Fe3Ni2 (space group C2/m) | EAM (force field) | G_Hill 50.37 GPa | Young's modulus (Voigt–Reuss–Hill average) 135.6 GPa | Poisson's ratio (Voigt–Reuss–Hill average) 0.346 | longitudinal wave speed c_L in a polycrystal 5.118 km s⁻¹ | S-wave velocity of the polycrystalline material 2.485 km s⁻¹ | Debye temperature from elastic constants 367.3 K; vs observed: Fe0.60Ni0.40 (alloy, Fm-3m): shear modulus = 72 GPa (paramagnetic-state modulus)
HfZrTi2O8 (space group Cmm2), neutral V_{O} center (site 4 of 4), periodic cell with 24 atoms | DFT (PBE) | largest on-site spin moment 0.547 μB
LaOs2Si2 (space group I4/mmm), (100) surface, 4.2 Å film | DFT (r2SCAN) | γ_surf 2.2 J/m²
dhcp Al (space group P63/mmc), under +2% of biaxial strain in the (0001) plane | PBE+D3(BJ) | DOS within ~0.4 eV of E_F 0.412 states/eV per atom
ScTaS6 (space group Pm) | SevenNet-l3i5+D3(BJ) (machine-learned potential) | bulk elastic modulus 46 GPa
TaSiC2 (space group P3m1), As_{C} center (next to 4 Ta), 1 of 16 replaced | DFT (r2SCAN) | DOS within ~0.4 eV of E_F 0.249 states/eV per atom
w-aluminum nitride, Cd_{Al} center, 1 of 18 replaced | DFT (PBEsol) | substitution energy 6.0 eV
Al2PAs (space group P3m1), neutral V_{As} center (site 2 of 2), periodic cell with 32 atoms | DFT (PBE) (remark: doubtful: the moment doesn't fit the electron count, so bands are partly filled on this k-mesh) | net spin magnetisation per cell 0.777 μB | largest on-site spin moment 0.047 μB
Ga5AlAs6 (space group P3m1), neutral Ga vacancy (site 2 of 5), 36-atom cell, from the pure elements | DFT (r2SCAN) | formation enthalpy 3.8 eV
Ta3Al5 (space group Pmmm), neutral Al vacancy (site 2 of 4), 32-atom cell, Al-rich | DFT (PBE) | formation enthalpy 1.5 eV
schafarzikite-type ZnSb2O4, B substituting for Zn, 1 in 4 | DFT (r2SCAN) | substitution energy 0.6 eV
GaAl2SbAs2 (space group P3m1) | DFT (PBE) | cell parameter a 4.178 Å | cell length c 10.26 Å | density 4.234 g/cc | mean distance to the closest neighbouring atom 2.519 Å | smallest interatomic separation 2.478 Å
(10-10) MoNbAs2 surface (space group P-3m1), thickness t = 5.8 Å | RPBE (remark: doubtful: it includes the strain energy of another functional's geometry) | γ_surf 1.1 J/m²
CsI3 (cesium triiodide) (space group Pnma), (010) surface, thickness t = 13.6 Å | SCAN (remark: doubtful: it includes the strain energy of another functional's geometry) | γ_surf 0.1 J/m²
FeAsS (space group P21/c), (010) surface, 11.2 Å film | DFT (r2SCAN) (remark: doubtful: it includes the strain energy of another functional's geometry) | γ_surf 1.3 J/m²
ScGaAl2N4 (space group Pm), O_{N} center (next to 3 Al and 1 Sc), biaxial ε_∥ = +3% in (010) ∥ {11-20}_hex of the parent lattice, 1 of every 16 | DFT (PBEsol) | substitution energy -0.8 eV
Al5GaSe4S2, nanosheet | DFT (PBE) | mean distance to the closest neighbouring atom 2.397 Å | thickness t measured between outermost atomic centres 4.990 Å | cell parameter a 3.724 Å | lattice parameter b 19.30 Å | Ga–neighbour distance averaged over the 4 closest atoms 2.462 Å | Al–neighbour distance averaged over the 4 closest atoms 2.467 Å
PdP2 (palladium diphosphide) (space group C2/c), (100) surface, thickness t = 5.9 Å | DFT (PBE) | IP 5.0 eV
γ′-NbCo3, Ta_{Nb} center, 1 of 8 replaced | DFT (r2SCAN) (remark: doubtful: it includes the strain energy of another functional's geometry) | substitution energy -0.4 eV
GeSb2S2Te2, nanosheet | DFT-LDA | cell parameter a 3.987 Å | thickness t measured between outermost atomic centres 10.08 Å
(001) Ta3Ge4Si2 surface (space group C222), thickness t = 6.7 Å | DFT (PBE) (remark: doubtful: it includes the strain energy of another functional's geometry) | γ_surf 1.7 J/m²
(100) rutile-type tungsten dioxide surface, thickness t = 9.9 Å | DFT-LDA | DOS within ~0.2 eV of E_F 0.363 states/eV per atom
InAlN2 (space group P3m1), neutral N_{i} center, 36-atom supercell, referenced to the pure elements | DFT (PBEsol) | formation enthalpy 2.9 eV
Ca3P2O8 (space group R-3m) | MACE-MPA-0+D3(BJ) (machine-learned potential) | formation energy from the elements -3.1 eV per atom; vs observed: Ca3P2O8 (trigonal, R3c): formation enthalpy = -4125 kJ/mol, or -3.289 eV/atom
ZnZrO3 (zinc zirconate) (space group R3c), (11-20) surface, thickness t = 7.9 Å | DFT (PBEsol) | conduction band minimum below the vacuum level 3.3 eV
As2Se3, neutral As vacancy (6-fold site) in a sheet, 30-atom cell | DFT (PBE) | work function 5.2 eV
WMoO6 (space group P4mm), V substituting for Mo, 1 in 4 | DFT (PBE) | substitution energy 0.8 eV
RbPbI3 (rubidium lead triiodide) (space group Pnma) | DFT (PBEsol) | cell parameter a 10.29 Å | lattice parameter b 4.730 Å | cell length c 17.25 Å | density 5.332 g/cc | mean distance to the closest neighbouring atom 3.275 Å | smallest interatomic separation 3.080 Å; vs observed: a = 10.259, b = 4.768, c = 17.358 Å (orthorhombic NH4CdCl3 type (delta), 300 K, Pnma setting, neutron powder diffraction, on the paper's own axes)
In2CTe (space group R3m), (11-20) surface, 5.9 Å film | DFT (PBEsol) | conduction band minimum below the vacuum level 4.3 eV
MoSeTe (space group Pmn21), nanosheet, 4 ML | DFT-LDA (remark: doubtful) | work function 5.1 eV
CaB6 (space group Pm-3m), (110) surface, 11.7 Å film | PET-MAD-S 1.6 (machine-learned potential) | γ_surf 3.4 J/m²
Al5P3As2, (100) film, about 8 Å thick ({110} on the underlying cubic axes), with Sb for the outermost As | hybrid DFT (HSE06) | theoretical energy gap 1.9 eV